1. NiSi2 (Fm-3m): r²SCAN (remark: without LO-TO splitting) ω_max(Γ) 334 1/cm
2. SnSb₂Se₂Te₂ (R3̄m), +1.6% isotropic strain within the (0001) plane: PET-OMat-S (machine-learned potential) E_strain 2.010 meV/atom, half-trace of the in-plane stress tensor (compression negative) 0.555 GPa
3. BaCaAu₂Si₂ (Pmm2): RPBE V/N 26.0 Å³/atom
4. CsCl-type CoGa, at the lattice parameters of CoAl: revPBE calculated Eg 0.00 eV
5. B1 lead selenide, [111] axis strained by -3%, remaining dimensions unchanged: GFN1-xTB (tight binding) E_strain 8.943 meV/atom, uniaxial tensile stress (negative in compression) -3.730 GPa
6. Au2PdAg (F-43m): optB88-vdW (remark: without LO-TO splitting) ω_max(Γ) 170 1/cm
7. TiSi₂O₆ (C2): AM05+U V/N 15.4 Å³/atom
8. PdNi₂ (Immm): GGA-PBEsol D(E) averaged from about 0.2 eV below to about 0.2 eV above EF 1.626 states/eV per atom, spin polarisation of the electronic states near the Fermi level -80.62 %, largest single-site spin moment (m_max) 0.705 Bohr magnetons
9. Na₂PdCrF₇ (Imma): PBE+U total magnetic moment per atom 0.09 μB per atom
10. Fe₆PtCo (P4/mmm), -3% isotropic strain within the (110) plane: GGA-PBE total magnetic moment per atom 2.29 μB per atom
11. chalcopyrite copper indium diselenide (I4̄2d), pressurized to 3 GPa: GGA-PBEsol V/N 23.1 Å³/atom; vs expt.: CuInSe2 (I-42d) at ambient pressure: volume = 24.30 Å³/atom (293 K, diffraction)
12. Zr₃Cu₄Si₂ (P6̄2m), at the lattice parameters of Zr₃Cu₄Ge₂: GGA-PBEsol mean distance to the closest neighbouring atom 2.512 angstrom, Si-site bond length averaged over the 9 nearest neighbours 2.660 angstrom